DFT results

[revPBE+D3] CrP4 (C2/c): V/N = 14.0 Å³ per atom
[LDA] FeGa3 (P42/mnm): V/N = 14.9 Å³ per atom; vs measured: volume 16.12 Å³/atom (diffraction)
[G0W0 from r2SCAN, plus r2SCAN's shift by spin-orbit coupling] defect chalcopyrite cadmium indium telluride, cell and ions relaxed in r2SCAN+rVV10: calculated lowest direct bandgap = 1.60 eV; vs measured: smallest direct gap 1.25 eV (293 K, unpolarized, optical absorption)
[LDA] lead chlorophosphate (No. 176): εs = 41.3; vs measured: static permittivity 47.5 (pyromorphite, at 75 cm wavelength (about 400 MHz))